First-principles data

crystal  space group  system  functional  remark  result  lab value
Sn3Ge5  Cm  +4.5% shear strain between [010] and [100]  RPBE  -  density of states within about 0.2 eV of the Fermi level 0.138 states/eV per atom; energy relative to the unstrained cell 4.559 meV/atom; shear stress 1.046 GPa  -
Si3GeAs4SeO  No. 1  -  PBE  -  hole mass (harmonic mean over directions) 0.287 m_e  -
CdMnSb2  P4/nmm  -  r²SCAN  -  largest spin moment on one atom 3.812 μB  -
ZrSi2O6  No. 21  at 8 GPa  rigid-ion Morse (force field)  -  volume 16.3 Å³ per atom  -
HfZrMoN3  Imm2  -  MACE-MPA-0 (machine-learned potential)  -  lowest optical phonon at the zone centre (negative if imaginary) 71.18 cm⁻¹  -
Cu5Co9  No. 156  -  EAM (force field)  without LO-TO splitting  top optical phonon 306 cm⁻¹  -
Sc2YN3  No. 164  -  optB88-vdW  -  density of states within about 0.2 eV of the Fermi level 0.018 states/eV per atom  -
ZrAl2MgO6  No. 123  -  MACE-MPA-0 (machine-learned potential)  -  shear modulus (Hill average) 122.7 GPa; Young's modulus (Hill average) 303.5 GPa; elastic constant C11 359.1 GPa; elastic constant C12 98.16 GPa; elastic constant C13 110.6 GPa; elastic constant C33 372.2 GPa  -
CuTlO  No. 63  -  LDA  -  lowest optical phonon at the zone centre (negative if imaginary) -91.94 cm⁻¹  -
WSSe  -  2D sheet, -2% biaxial strain in its plane  HSE06  doubtful: the step to a band edge, which was taken from another method's bands, may not hold here  ionization potential 6.14 eV  -
BiSnCuAu  No. 156  -  WC  -  density of states within about 0.2 eV of the Fermi level 0.436 states/eV per atom  -
Na3As-type sodium phosphide  -  -  CHGNet 0.3.0 (machine-learned potential)  -  elastic constant C44 6.00 GPa; Poisson's ratio (Hill average) 0.361; longitudinal speed of sound in a polycrystal 4.787 km/s; transverse speed of sound in a polycrystal 2.233 km/s; elastic Debye temperature 261.0 K  -
Ge5Si2C3  No. 160  +1.2% shear strain between [0001] and [11-20]  PBE+D3(BJ)  -  density of states within about 0.2 eV of the Fermi level 0.175 states/eV per atom  -
SrIn2Ag  P4/mmm  -  r2SCAN+D3(BJ)  doubtful: it includes the strain energy of another functional's geometry  energy of formation -0.30 eV per atom  -
Mg6S4SeTe  No. 156  -  r²SCAN  -  computed band gap 1.87 eV  -
Zr2PbSrO6  No. 121  -3% biaxial strain in the (001) plane  PBE  doubtful  hole mass (harmonic mean over directions) 1.114 m_e  -
Ge2Sb2STe4  No. 8  -  PET-OMAD-S (machine-learned potential)  -  lowest optical phonon at the zone centre (negative if imaginary) -141.1 cm⁻¹  -
fluorite-type CoSi2  Fm-3m  +1.6% biaxial strain in the (001) plane  PET-MAD-S 1.6 (machine-learned potential)  -  volume 12.6 Å³ per atom  unstrained CoSi2 (Fm-3m): volume = 12.87 Å³/atom (diffraction)
niobium diselenide  -  2D sheet, +2% biaxial strain in its plane  GFN1-xTB (tight binding)  -  lowest optical phonon at the zone centre (negative if imaginary) 107.7 cm⁻¹  -
Hf3Zr4N7  No. 12  +2% biaxial strain in the (001) plane  r2SCAN+rVV10  -  density of states within about 0.4 eV of the Fermi level 0.291 states/eV per atom  -
Ga2InY3N6  No. 156  -  r²SCAN  -  mean electron mass 0.21 electron masses  -
Mn2FeCSi  No. 123  -  LDA  -  net moment 0.37 μB per atom  -
molybdenum disulfide  -  2D sheet, +0.8% uniaxial strain in its plane, at right angles to a shortest lattice vector  PBEsol  -  electron affinity 4.18 eV  -
wurtzite MgTe  P63mc  +1% biaxial strain in the (0001) plane, other dimensions held  r²SCAN  -  hole mass (harmonic mean over directions) 0.510 m_e; energy relative to the unstrained cell 1.755 meV/atom; mean in-plane stress, positive in tension 0.848 GPa  -
VSnS3Se  P21/m  -  PBE+D3(BJ)  -  density of states within about 0.4 eV of the Fermi level 0.568 states/eV per atom; spin polarisation near the Fermi level 46.91 %; largest spin moment on one atom 0.833 μB  -
niobium arsenide  No. 109  -  HSE06  -  computed band gap 0.00 eV  band gap = 0 eV (a metal, no gap)
Zn3Mg2O5  No. 44  +3.6% biaxial strain in the (010) plane  PBEsol  -  computed smallest direct gap 1.250 eV  Zn0.6Mg0.4O (alloy, wurtzite, P63mc): optical gap = 4.35 eV (film, 298 K, direct-gap plot, excitonic edge, barrier layer, optical transmittance)
Al2AsSb  P-4m2  +3% biaxial strain in the (001) plane  PBEsol0  -  computed band gap 1.77 eV  -
Ga5InP3As3  No. 8  -  PBEsol  -  mean electron mass 0.08 electron masses  -
ScB2N3  Amm2  -  LDA  doubtful: the gap is so narrow that the bands may be inverted  mean electron mass 0.97 electron masses  -
marcasite iron disulfide  -  -  r²SCAN  -  lowest optical phonon at the zone centre (negative if imaginary) 211.6 cm⁻¹  -
zinc-blende beryllium oxide  -  +0.8% biaxial strain in the (111) plane  PET-OMat-S (machine-learned potential)  -  energy relative to the unstrained cell 1.524 meV/atom; mean in-plane stress, positive in tension 4.127 GPa  -